Calculated properties

PBEsol gives the H_i⁰ defect in SnSSe [#160] (24-atom cell) a calculated widest DOS gap near the Fermi level EF of 0.269 eV and a calculated gap between the highest occupied and lowest unoccupied levels of 0.000 eV. Measurements on SnSSe (alloy, P-3m1) find a band gap of 1.59 eV (nanostructure, diffuse reflectance).
HSE06 gives the Cl_Se defect in Y3Se2 [#164] (1 in 14) an average DOS within approximately ±0.4 eV of the Fermi level of 0.563 states/eV per atom.
r2SCAN predicts that the (100) surface of BeZn4S5 [I-4m2] (7.4 Å film) has an ionization potential (IP) of 6.29 eV.
PET-OMAD-S (machine-learned potential) gives the (101) surface of mercury sulfide [#136] (14.4 Å film) an E_surf of 0.16 J/m².